Pb3GeO6 (#148) by AM05 (remark: without LO-TO splitting) -> top zone-centre optical mode 604 1/cm
Zr2PdIrCu2In2 (#115) by GGA-PBEsol -> ΔHf -0.47 eV atom⁻¹
InGaAl2Sb4 (#115) by GGA-PBEsol (remark: without LO-TO splitting) -> top zone-centre optical mode 323 1/cm
Na2AgInSe2 (#187) by PET-OMat-S (machine-learned potential) -> elastic stiffness constant C11 48.97 GPa, elastic stiffness constant C12 48.80 GPa, elastic stiffness constant C13 19.03 GPa, elastic stiffness constant C33 23.74 GPa, elastic stiffness constant C44 9.74 GPa
VWSb4 (#8) by PET-OMAD-S (machine-learned potential) -> ΔHf 0.02 eV atom⁻¹
KAu2PSe4 (I222) by r²SCAN -> hole effective mass (harmonic mean over directions) 0.576 mₑ
Fr2Cs3HBr4 (#8) by AM05 (remark: doubtful) -> hole effective mass (harmonic mean over directions) 2.656 mₑ
BiSeCl (bismuth selenochloride) (#156) by rVV10 -> lowest zone-centre optic mode frequency (negative when imaginary) 94.14 1/cm
CaNiZnAl2 (#107), on the lattice of SrNiZnAl2 by HISS (remark: without LO-TO splitting) -> top zone-centre optical mode 288 1/cm
MoTiAl2 (#123) by SevenNet-l3i5 (machine-learned potential) -> lowest zone-centre optic mode frequency (negative when imaginary) 155.8 1/cm
RbAlSi (#194) by revPBE0 -> atomic volume 30.9 A^3/atom
CaY3Pt4Mg2 (#5) by HSE -> density of states within about 0.2 eV of the Fermi energy 0.469 states/eV per atom
YPt3P (P4mm), -1% biaxial strain in the (001) plane by r2SCAN+SOC -> atomic volume 17.1 A^3/atom
Ga3AlN3P (#156) by DFT-LDA -> density of states within about 0.2 eV of the Fermi energy 0.059 states/eV per atom
Ba2ZrSnO6 (#225) by HSE -> atomic volume 14.3 A^3/atom
Mg2AgAl (#194) by GGA-PBEsol (remark: without LO-TO splitting) -> top zone-centre optical mode 291 1/cm
YInSc2Te2 (#99) by r²SCAN -> atomic volume 26.5 A^3/atom
LaCu2Si (#166), on the lattice of LaNi2Si by HISS (remark: without LO-TO splitting) -> top zone-centre optical mode 373 1/cm
In5As4Sb (#160) by MACE-MPA-0 (machine-learned potential) (remark: without LO-TO splitting) -> top zone-centre optical mode 208 1/cm
B4NP2As (#25) by vdW-DF2 -> ΔHf -0.19 eV atom⁻¹
Ca2AgCd (#123) by r²SCAN -> atomic volume 26.4 A^3/atom
BaRh3Al2 (#191), on the lattice of BaRh3Sn2 by GGA-PBEsol (remark: doubtful: the k-mesh, or the interpolation on it, may be too coarse) -> density of states within about 0.2 eV of the Fermi energy 0.578 states/eV per atom
Ag2ZnSiSTe3 (#8) by optB88-vdW -> atomic volume 27.8 A^3/atom
CsHSe (#11) by r²SCAN -> total (electronic + ionic) dielectric constant 5.9
LT-zirconium molybdate, +2% uniaxial strain along [010], other dimensions held by HSE -> calculated min. direct gap 4.846 eV
CsRbHOI (#8) by DFT-LDA -> orientationally averaged electronic relative permittivity εr,∞ 2.862, static refractive index n(0) averaged over directions 1.692
Sn2Si3C4Ge (#119) by r²SCAN -> atomic volume 14.4 A^3/atom
FeGa (#191) by r²SCAN -> ΔHf -0.10 eV atom⁻¹
wurtzite gallium arsenide (#186), -1.5% biaxial strain in the (11-20) plane by GGA-PBEsol -> atomic volume 22.5 A^3/atom; vs lab value: unstrained GaAs (F-43m): volume = 22.59 Å³/atom (diffraction)
ZrTa5 (#10) by HSE -> calculated VBM–CBM gap 0.00 eV
CoV (#221) by HSE -> density of states within about 0.4 eV of the Fermi energy 0.258 states/eV per atom, DOS spin polarization near EF 61.99 %, maximum spin magnetic moment on a single atom 1.852 μB
LiGeP (#156) by r²SCAN -> hole effective mass (harmonic mean over directions) 0.524 mₑ